Calculated properties

Task: estimate the r2SCAN result for Mg₁₇In₁₂ (space group No. 217) (remark: metallic, and in good metals electrons carry most of the heat).
Answer: ratio of bulk to shear moduli (K/G) 4.29, longitudinal sound velocity 3.66 km s⁻¹, transverse speed of sound 1.54 km s⁻¹, average speed of sound 1.74 km s⁻¹, Debye temperature 182 K and minimum lattice thermal conductivity 0.46 W/(m·K)

Q: What does r²SCAN+rVV10 give for SnGe₅Te₇ (space group No. 36)?
A: The Sn 5s orbital occupancy per atom is 1.8, the EF-referenced center of mass of the occupied Sn 5s partial DOS is -6.20 eV, the Sn 5p orbital occupancy per atom is 2.1, the Ge 4s orbital occupancy per atom is 1.8, the EF-referenced center of mass of the occupied Ge 4s partial DOS is -7.49 eV and the Ge 4p orbital occupancy per atom is 2.3.

Task: estimate the r²SCAN+rVV10 result for Bi₂CuScSe₅ (space group No. 36).
Answer: E(VB) − E(VB−1) 0.06 eV

Task: estimate the r²SCAN+rVV10 result for Ba₂Ag₂S₃ (space group No. 12).
Answer: electron effective mass 0.38 m0

Q: What does r2SCAN give for MgGa₂TiO₆ (space group No. 146)?
A: The Ti quadrupolar coupling magnitude is 15.5 MHz and the highest zero-field quadrupole resonance frequency of the Ti nuclei is 3.32 MHz.

Task: estimate the r2SCAN result for Y₃Ni₈Pd (space group No. 160).
Answer: Drude plasma frequency 2.42 eV, root-mean-square Fermi velocity 1.91 ×10⁵ m/s, interconnect figure of merit ρλ 18.6 ×10⁻¹⁶ Ω m², minimum unscreened plasma frequency 2.29 eV, largest principal value of ωp 2.48 eV and resistivity scaling figure of merit ρλ for the best axis 18.0 ×10⁻¹⁶ Ω m²

Q: What does r2SCAN give for Zn₃(AsO₄)₂ (space group No. 14)?
A: The electric field gradient Vzz at As is -2.58 ×10²¹ V/m², the quadrupole asymmetry parameter for arsenic is 0.62, the As quadrupolar coupling magnitude is 19.4 MHz and the highest zero-field quadrupole resonance frequency of the As nuclei is 10.3 MHz.

Q: What does r2SCAN give for KReF₅ (space group No. 15)?
A: The absolute value of the spin moment μS at the Re site (SOC included) is 1.38 μB.

Task: estimate the r2SCAN result for K₂HgO₂ (space group No. 139).
Answer: electron effective mass 1.00 m0

Q: What does r2SCAN give for MgZnAl₃ (space group No. 11)?
A: The ΔHf is 0.05 eV atom⁻¹.

Task: estimate the r2SCAN result for Bi₃O₅ (space group No. 12).
Answer: R(450 nm) 20 %, R(550 nm) 17 %, R(633 nm) 16 % and R(650 nm) 15 %

Q: What does r2SCAN give for CoMnCr₄S₈ (space group No. 216)?
A: The magnetic moment is 1.00 Bohr magnetons per atom.

Q: What does r²SCAN+rVV10 give for LuSCl (space group No. 59)?
A: The S quadrupolar coupling magnitude is 1.91 MHz, the highest zero-field quadrupole resonance frequency of the S nuclei is 1.01 MHz, the electric field gradient Vzz at Cl is -4.45 ×10²¹ V/m², the quadrupole asymmetry parameter for chlorine is 0.59, the Cl quadrupolar coupling magnitude is 8.79 MHz and the highest zero-field quadrupole resonance frequency of the Cl nuclei is 4.65 MHz.

Task: estimate the r²SCAN+rVV10 result for FrRbAs3 (space group Fmmm).
Answer: effective electron mass in the c direction 0.50 m0, electron effective mass along a 0.52 m0 and effective mass of electrons along the crystallographic b axis 0.74 m0

Q: What does r2SCAN give for Ba₂Au₃InGe₄ (space group No. 115)?
A: The ΔHf is -0.53 eV atom⁻¹.

Task: estimate the r²SCAN+rVV10 result for Tl3USn2Se6 (space group C2/m).
Answer: magnetic moment 0.00 Bohr magnetons per atom

Task: estimate the r2SCAN result for ZrPd4In3 (space group P4/mmm).
Answer: V/N 17.7 Å^3/atom

Q: What does r2SCAN give for Ba₅MgIn₄ (space group No. 123)?
A: The average partial charge on barium by Bader partitioning is 1.08 e, the average partial charge on magnesium by Bader partitioning is -0.74 e and the average partial charge on indium by Bader partitioning is -1.17 e.

Task: estimate the r2SCAN result for Ti₅Ga₂Si (space group No. 140).
Answer: closest Ga–Ga contact distance 2.50 Å, dNN(Ti–Ga) 2.61 Å and dNN(Ti–Si) 2.73 Å

Task: estimate the r2SCAN result for Rb₂HgF₅ (space group No. 15).
Answer: single-crystal elastic constant C46 -3.9 GPa

Task: estimate the r²SCAN + spin-orbit coupling result for ZnAl2Se2S2 (space group C2).
Answer: VB spin splitting 8 meV, k-linear spin-splitting coefficient of the valence band 0.08 eV Å, spin splitting ΔCB 0.00 meV and conduction-band spin-splitting coefficient α 0.05 eV Å

Task: estimate the HSE06 result for KLaTiO4 (space group P4/nmm).
Answer: calculated Eg^dir 4.25 eV and calculated band-gap energy (incl. SOC) 4.12 eV
In the lab, it shows a band gap of 4.09 eV (powder).

Q: What does HSE06 give for Mn(BH4)2 (space group I41/acd)?
A: The calculated bandgap energy is 5.34 eV.

Q: What does r2SCAN give for Y₂Sn (space group No. 189)?
A: The ⟨V_Bader⟩(Y) is 21.0 Å³ and the ⟨V_Bader⟩(Sn) is 46.1 Å³.

Q: What does r²SCAN+rVV10 shifted to the HSE06 gap give for Pu₂Br₂Cl₃ (space group No. 12)?
A: The calculated excess of the optical onset over the energy gap is 0.01 eV, the optical absorption edge at 10 μm⁻¹ (direct transitions only) is 0.72 eV, the α at 589 nm (direct transitions only) is 1.3 per μm and the η_max of an ideal 0.5 μm thick solar cell (direct transitions only) is 19.4 %.

Task: estimate the r2SCAN result for SrNi₄Ge₂ (space group No. 140).
Answer: electric field gradient Vzz at Sr 13.3 ×10²¹ V/m², quadrupole asymmetry parameter for strontium 0.00, Sr quadrupolar coupling magnitude 98.2 MHz, highest zero-field quadrupole resonance frequency of the Sr nuclei 16.4 MHz, electric field gradient Vzz at Ni -2.09 ×10²¹ V/m² and quadrupole asymmetry parameter for nickel 0.45

Q: What does r2SCAN give for Sc5Mg2Rh2Ga (space group P4/mbm)?
A: The interband ε2 at 3 eV is 12 and the interband ε2 at 5 eV is 11.

Task: estimate the r²SCAN+U+rVV10 result for C12H22Cl2CoN2O12 (space group P-1).
Answer: ⟨V_Bader⟩(N) 14.2 Å³, ⟨V_Bader⟩(H) 3.0 Å³, ⟨V_Bader⟩(Co) 9.3 Å³, ⟨V_Bader⟩(C) 8.9 Å³, ⟨V_Bader⟩(O) 17.8 Å³ and ⟨V_Bader⟩(Cl) 29.5 Å³

Q: What does r²SCAN+rVV10 shifted to the HSE06 gap give for CdTe (space group No. 136)?
A: The calculated excess of the optical onset over the energy gap is 0.05 eV, the optical absorption edge at 10 μm⁻¹ (direct transitions only) is 2.96 eV, the α at 589 nm (direct transitions only) is 4.5 per μm and the η_max of an ideal 0.5 μm thick solar cell (direct transitions only) is 27.2 %.

Task: estimate the r²SCAN+rVV10 result for CaYbBr4 (space group C2/m).
Answer: energy above the convex hull 1 meV/atom, energy of cohesion 3.97 eV atom⁻¹, mass per unit volume 4.64 g/cm3 and formation energy E_f calculated with spin–orbit coupling (SOC) -2.216 eV atom⁻¹

Q: What does r²SCAN shifted to the HSE06 gap give for AlPO4 (space group P-1)?
A: The optical absorption edge at 1 μm⁻¹ (direct transitions only) is 9.13 eV, the calculated excess of the optical onset over the energy gap is 1.60 eV, the optical absorption edge at 10 μm⁻¹ (direct transitions only) is 9.57 eV, the α at 589 nm (direct transitions only) is 0.00 per μm and the η_max of an ideal 0.5 μm thick solar cell (direct transitions only) is 0.0 %.

Q: What does r²SCAN+U give for Nd₂NiO₄ (space group No. 139)?
A: The dNN(Ni–O) is 1.92 Å and the dNN(Nd–O) is 2.30 Å.